Calculations on Hf2BSe in P63/mmc (on the lattice of Hf2CSe) with BLYP yield a near-Fermi-level density of states (DOS, window half-width ≈ 0.2 eV) of 0.415 states/eV per atom. Calculations on FeSi-type RuSi (biaxially strained by +0.75% in the (001) plane) with TPSS yield a theoretical band-gap energy of 0.19 eV. Experiment gives unstrained RuSi (P213) a band gap of 0.31 eV (activated resistivity).